Simulation summary

- η-Mn₃N₂ (I4/mmm, #139), ε_[001] = -2.4%, uniaxial: r²SCAN atomic volume 10.4 Å3/atom
- VNb2TaC4 (Pmm2): PET-OMat-S (machine-learned potential) atomic volume 10.9 Å3/atom
- tetragonal Sc₄SiGeS₂ (I-4m2, #119): DFT-LDA atomic volume 18.0 Å3/atom
- orthorhombic KSe (Immm, #71): DFT-LDA (remark: doubtful: it relaxed to a cell whose proportions differ from the given one's by over 8%) atomic volume 32.1 Å3/atom
- tetragonal Ti₃Cu₄ (I4/mmm, #139), +1% biaxial strain parallel to (001): EAM (force field) atomic volume 14.5 Å3/atom; vs experiment: unstrained Ti3Cu4 (I4/mmm): volume 13.86 Å³/atom (diffraction)
- tetragonal LiAcPb₂Se₄ (I4/mmm, #139): GGA-PBEsol atomic volume 28.0 Å3/atom
- MgCN2 (R-3m), at 16 GPa: GGA-PBEsol atomic volume 9.5 Å3/atom
- cubic antiperovskite Li₃SH: PET-OMat-S (machine-learned potential) atomic volume 11.0 Å3/atom